Calculated properties

Cs2SnGeBr6 in P4/mmm (on the lattice of Cs2SnGeI6) was studied in PBEsol0, where its theoretical band gap equals 2.25 eV. In the lab, unstrained Cs2SnGeBr6 (alloy, Pm-3m) shows a band gap of 1.9 eV (diffuse reflectance).